DFT results

- ordered Cs₀.₅Li₀.₅Cl [P4/nmm, #129]: r2SCAN+rVV10 net magnetic moment μ 0.00 μB/atom
- Na₂PdSe₂(001) [Cmc2₁, #36]: r2SCAN+rVV10 E_surf 0.34 J m⁻²
- Ag₂InGaTe₄ [I-4, #82]: r²SCAN atomic volume 32.4 A^3/atom
- K₃AlO₃(22-1) [C2/m, #12]: r²SCAN E_surf 0.50 J m⁻²
- LiCaLaH₆ [P3, #143]: r²SCAN H₂ removal energy averaged over the entire H₂ content 1.91 eV per molecule, maximum mass loss as H₂ 3.15 %
- Cr₃RhN [Pm-3m, #221]: r²SCAN maximum on-site magnetic moment 2.32 Bohr magnetons, magnetisation μ_0M 0.00 T, absolute spin polarisation at the Fermi level 0.00 %, ferromagnetic stabilization energy relative to the lowest competing magnetic order -325 meV per magnetic atom
- ordered MgSe₀.₅S₀.₅ [R3m, #160]: G₀W₀@HSE06 min. E_g^dir (G0W0, HSE06 start) 4.93 eV, minimum direct gap minus fundamental gap (G0W0 on HSE06) 0.00 eV
- Li₆MgNi₇O₁₆ [P-1, #2]: r²SCAN (remark: the magnetic order is undecided) maximum on-site magnetic moment 0.84 Bohr magnetons, magnetisation μ_0M 0.00 T, ferromagnetic stabilization energy relative to the lowest competing magnetic order -1 meV per magnetic atom
- Co₃Si(20-21) [P6₃/mmc, #194]: r²SCAN E_surf 2.02 J m⁻²
- CaZrMn₄Si₄ [P4/mmm, #123]: r²SCAN incompressibility 128 GPa
- LaBi [Fm-3m]: the RPA on a second structure type (on r2SCAN's orbitals) zinc-blende relative energy ΔE_ZB (RPA) 637 meV per atom, absolute RPA energy difference from the zinc-blende structure 637 meV per atom
- BaYF₅ [C2/c, #15]: G0W0 with spin-orbit coupling calculated energy gap 11.58 eV
- zinc-blende GeSi [F-43m]: r2SCAN+rVV10 shear modulus G 64 GPa, Young's modulus 154 GPa
- AlSiO3(OH) [P21/c]: r2SCAN+rVV10 shear modulus G 132 GPa, Young's modulus 314 GPa
- Zn₂VO₄ [Imma, #74]: r2SCAN+DMFT on the frontier bands at 600 K instantaneous m_loc along one axis (DMFT, frontier bands) 1 Bohr magnetons
- TiTa₂C₃ [Immm, #71]: r²SCAN shear modulus G 230 GPa, Young's modulus 556 GPa
- CoCrO₄ [Cmcm, #63]: derived from the RPA on the spins' coupling (on r2SCAN+U's orbitals) RPA stabilisation of the most favourable antiparallel state with respect to the ferromagnet 5 meV per magnetic atom
- Cd2Sn2As3N [C2]: r²SCAN atomic volume 24.5 A^3/atom
- CeMn₂SnO₆ [R3, #146]: r2SCAN+U incompressibility 150 GPa
- Dy₄NiHg [F-43m, #216]: PBEsol+DMFT at 600 K with a fixed double counting, paramagnetic (remark: 4f levels left out; 4f moments left out) DMFT gap in the paramagnetic phase 0.0 eV, maximum root-mean-square z component of the instantaneous local moment in DMFT 1.02 Bohr magnetons, largest dynamically screened local magnetic moment along a single axis in the paramagnetic phase (DMFT) 0.02 Bohr magnetons
- Ca₆VO₈ [Fm-3m, #225]: HSE06 calculated min. direct gap 3.04 eV, ρ 3.36 g/cm3, energy relative to competing phases 21 meV per atom
- zinc-blende GaN [F-43m, #216]: r²SCAN ρ 6.09 g/cm3, energy relative to competing phases 7 meV per atom, cohesion energy 4.43 eV/atom; vs experimental value: density = 6.095 g/cm³ (zincblende); GaN (P63mc): cohesive energy = 206 kcal/mol (four-coordinate structure)
- TaCuAl [Amm2, #38]: r²SCAN ρ 10.47 g/cm3, energy relative to competing phases 36 meV per atom, cohesion energy 5.44 eV/atom, total density of states (TDOS) at E_F 0.40 per eV per atom
- HfSb₂ [Immm, #71], no spin: r2SCAN+rVV10 atomic volume 24.6 A^3/atom; vs experimental value: HfSb2 (Pnnm): volume = 24.00 Å³/atom (diffraction)
- TeSe [P1, #1]: r2SCAN+rVV10 ρ 5.69 g/cm3, energy relative to competing phases 2 meV per atom, cohesion energy 2.62 eV/atom
- BiS₂ [C2/m, #12]: HSE06 unsigned change in HSE06 E_g for an in-plane tensile strain of 1% 32.4 meV
- chalcopyrite-type LiPN₂: AFQMC on cohesion (with the RPA's size correction) E_coh (AFQMC) 4.64 eV/atom, relative correlation contribution to the cohesive energy 45 %
- YPt₃Ge [P4mm, #99]: r²SCAN atomic volume 18.6 A^3/atom
- BeGeP₂ [I-42d, #122]: r²SCAN E_form -0.34 eV/atom
- Ta2VO6 [P42/mnm]: r²SCAN calculated min. direct gap 0.53 eV, calculated band gap in the presence of spin-orbit coupling 0.51 eV
- Mg₂InSbN₄ [Pmn2₁, #31]: r²SCAN E_form -0.45 eV/atom
- CuP2 [P21/c], (11-2) surface: r²SCAN E_surf 0.76 J m⁻²